Simulation summary

Calculations on ordered Ba₂Se₀.₅S₂.₅ (Cm) with DFT-PBEsol yield a ΔHf of -1.66 eV/atom. Calculations on AgGa2Ge (P4/mmm) (on the lattice of MgGa2Ge) with DFT-PBEsol yield a density of states within about 0.2 eV of the Fermi energy of 0.361 states/eV per atom, a directionally averaged bare plasma frequency of 9.154 eV, an in-plane Drude plasma frequency of 9.018 eV, an unscreened plasma frequency along c of 9.422 eV, a ρ × λ (directional average) of 8.078 10⁻¹⁶ Ω m² and a ρλ perpendicular to the c-axis of 8.359 10⁻¹⁶ Ω m². With WC, we obtain for InGaAlSbP4 (Pm) a ΔHf of -0.13 eV/atom. Calculations on ordered CdS₀.₂₅Te₀.₇₅ (Amm2) with DFT-PBEsol yield a ΔHf of -0.42 eV/atom. With r2SCAN+SOC, we obtain for ZrTa2C2 (Immm) a ΔHf of -0.82 eV/atom. With SevenNet-l3i5+D3(BJ) (machine-learned potential), we obtain for MgHg3SSe2Te (Cm) (+2.4% biaxial strain in the (100) plane) a cell volume per atom of 29.7 Å³/atom. With MACE-MPA-0 (machine-learned potential), we obtain for Ti₂Ba₃Se₆ (I4/mmm) a cell volume per atom of 29.8 Å³/atom. With DFT-r2SCAN, we obtain for TiAg₂Se₃ (Imm2) a calculated direct gap Eg,dir of 1.306 eV. Calculations on SnSc₂C (R3̄m) with MS-PBEl yield a density of states within about 0.2 eV of the Fermi energy of 0.331 states/eV per atom and a mean magnitude of the group velocity on the Fermi surface of 5.693 10⁵ m/s. With r2SCAN+SOC, we obtain for Mo₂MgO₄ (Fd3̄m) (under 3 GPa pressure) a cell volume per atom of 10.9 Å³/atom. With DFT-r2SCAN, we obtain for HgTiSe₂ (R3m) a cell volume per atom of 25.2 Å³/atom. Calculations on InRhIrTi (I4̄m2) ((001) plane strained biaxially by +0.5%) with DFT-r2SCAN (remark: without LO-TO splitting) yield a top zone-centre optical mode of 237 cm^-1. Calculations on rhombohedral GeSe (R3m) with TASK yield a calculated band gap of 0.54 eV. Experiment gives GeSe (Pnma) a band gap of 1.13 eV (single crystal, room-temperature absorption). Calculations on NbGaO₄ (I4̄) with TASK yield a calculated direct gap Eg,dir of 6.494 eV. With DFT-r2SCAN, we obtain for GaAl2N2P (Cm) (+1.2% biaxial strain in the (100) plane) (remark: without LO-TO splitting) a top zone-centre optical mode of 678 cm^-1. Calculations on CuNiO2 (C2/m) (+1% biaxial strain in the (001) plane) with DFT-HSE06 (remark: doubtful) yield a magnetization M of 0.25 μB/atom. With DFT-r2SCAN, we obtain for AgYSrSe₃ (Cmcm) an electron effective mass m* of 0.70 m_e. Calculations on Bi₂ErLi₃ (P3̄m1) with DFT-PBEsol yield a magnetization M of 0.43 μB/atom. Calculations on CuMoTi₂ (Fm3̄m) with DFT-r2SCAN yield a density of 7.126 g/cm³, an average distance from each atom to its closest neighbor of 2.683 Å, an a-axis length of 6.196 Å and an average Cu-site bond length (8 nearest neighbors) of 2.683 Å. Calculations on Cr₂O (P3̄m1) (with the lattice vectors of V₂O) with r2SCAN+SOC yield a magnetization M of 1.45 μB/atom. Calculations on NiMo (P4/mmm) with PET-OMat-S (machine-learned potential) yield a lowest optical phonon frequency at Γ (imaginary shown as negative) of 176.2 cm^-1. Calculations on VZr₂HfN₄ (P2/m) (with the lattice vectors of HfZr₂TaN₄) with DFT-r2SCAN yield a density of states within about 0.2 eV of the Fermi energy of 0.225 states/eV per atom, an electron spin polarization in an energy window around EF of -23.76 % and a highest spin moment of any atom of 1.918 μB. With TASK, we obtain for CdPb₄S₃Se₂ (I4mm) an electron effective mass m* of 0.23 m_e. Calculations on InAl4N5 (I-4) with DFT (LDA) yield an electron effective mass m* of 0.28 m_e. With DFT-r2SCAN, we obtain for ordered Sn₀.₅Ge₀.₄Si₀.₁ (Imm2) (under 2 GPa pressure) a lowest optical phonon frequency at Γ (imaginary shown as negative) of 35.83 cm^-1. Calculations on AlGa₂In₃P₆ (C222) with DFT-PBEsol yield a lowest optical phonon frequency at Γ (imaginary shown as negative) of 72.62 cm^-1. With DFT-PBEsol, we obtain for CaHN (Ama2) a cell volume per atom of 10.7 Å³/atom. With DFT-HSE06, we obtain for Na5PS (P4/mmm) a calculated band gap of 1.36 eV. Calculations on palmierite-type Nb₂Ba₃O₈ ((0001) plane strained biaxially by -1.6%) with DFT-HSE06 yield a calculated direct gap Eg,dir of 6.294 eV. Calculations on Ag3SnF7 (Cm) with DFT-HSE06 yield a calculated direct gap Eg,dir of 2.641 eV. With SCAN, we obtain for HfNi3 (Pm-3m) a cell volume per atom of 12.3 Å³/atom. Calculations on NiZrSi (P6̄2m) with optB86b-vdW yield a density of states within about 0.2 eV of the Fermi energy of 0.539 states/eV per atom.